DFT results

chalcopyrite magnesium silicon arsenide in I-42d, antisite Si on the Mg sublattice / the study of a defect (r2SCAN, against HSE06's band edges) / defect formation energy for a midgap Fermi level, minimized over the allowed atomic chemical potentials 1.54 eV
Sc2GaVO6 in Ibca / r2SCAN+U / B0 197 GPa
MgAg3Al in P21/c / DFT-r2SCAN / modulus of rigidity 27 GPa / E-modulus 74 GPa
(1 0 0)-oriented Mn11Pb8 surface in Pnma / RPBE / RPBE-calculated nitrogen adsorption energy ΔE_N* -1.03 eV
Zn15Sn16CSb32 in P-4 / HSEsol / net magnetization 0.0 μ_B/atom
Cu3AsSe4 in P-43m / DFT-r2SCAN / B0 69 GPa
zircon-type yttrium arsenate in I41/amd / DFT-r2SCAN / mass density 4.81 g/cm^3 / signed distance to the hull of all other phases (positive above) -188 meV atom⁻¹ / E_coh per atom 5.65 eV per atom [experiment: density 4.85 g/cm³ (chernovite (zircon type))]
MgZr2N3 in Pnma, Ne in an interstitial position / DFT-r2SCAN / E_bind (single Ne interstitial) -5.92 eV / effective volume of one added neon atom 12.9 Å^3 / Δμ_tot of the cell upon incorporation of a single Ne atom 0.00 μB
(1 0 1)-oriented SrAg surface in Pnma / DFT-r2SCAN / work function φ 2.6 eV
(1 0 1)-oriented Y12Bi3SbO28 surface in C2/m / DFT-r2SCAN / surface energy 0.9 J/m2
AgIn31Te16Se32 in P1, no spin / r2SCAN+rVV10 / mean atomic volume 34 Å^3/atom
Pd5HgP in P4/mmm, (101) surface / DFT-r2SCAN / work function φ 4.5 eV
(3 1 0)-oriented Hf5ZrN3 surface in C2/m / DFT-r2SCAN / surface energy 2.5 J/m2
K6Zn4O6(O2) in P-1 / DFT-r2SCAN / B0 36 GPa
CrV2O5 in Cc / r2SCAN+U / mass density 4.78 g/cm^3 / signed distance to the hull of all other phases (positive above) -4 meV atom⁻¹
BeGeN2 in Pna21, C in an interstitial position / the study of a defect (r2SCAN, against HSE06's band edges) / defect formation energy for a midgap Fermi level, minimized over the allowed atomic chemical potentials 5.85 eV / interstitial E_f at EF = Eg/2 (elemental chemical potential) 5.85 eV
(1 0 0)-oriented Hf5O2 surface in C2/c / r2SCAN+rVV10 / work function φ 3.5 eV
Sc4HfN4 in R-3m, interstitial P / DFT-r2SCAN / E_bind (single P interstitial) 2.70 eV / effective volume of one added phosphorus atom 15.7 Å^3 / Δμ_tot of the cell upon incorporation of a single P atom 0.00 μB
B2 RuGa in Pm-3m / RPA on RPBE's orbitals, for r2SCAN+rVV10's lowest face / RPA surface energy 2.15 J/m2
beta-brass (CuZn) in Pm-3m / r2SCAN+rVV10 / E_form -0.1 eV per atom [experiment: formation enthalpy -23.9 kJ/mol]
mitrofanovite Pt3Te4 / r2SCAN+D4 / net magnetization 0.0 μ_B/atom
ScHf2Sb in Cmcm / DFT-PBEsol / B0 94 GPa
SiTeS in P21/c / DFT-HSE06 / mean atomic volume 34 Å^3/atom
Pd8SnSe15O40 in P1 / HSE06+D3 / theoretical electronic band gap Eg with SOC included 2.54 eV / mass density 5.17 g/cm^3 / signed distance to the hull of all other phases (positive above) 50 meV atom⁻¹